* Os₂Sb₂TeS (space group P1̄, #2), -1.2% [010] uniaxial strain: r2SCAN computed band-gap energy 0.80 eV
* antimony(III) telluride (space group R3̄c, #167): r²SCAN+rVV10 computed band-gap energy 0.00 eV [lab value: Sb2Te3 (tetradymite, R-3m): band gap = 0.3 eV (298 K)]
* Ni₄AgPdSn₈ (space group C2/m, #12): HISS computed band-gap energy 0.00 eV
* trimanganese silicide (space group Pm3̄n, #223): r2SCAN computed band-gap energy 0.00 eV [lab value: Mn3Si (Fm-3m): band gap = 0 eV (a metal, no gap)]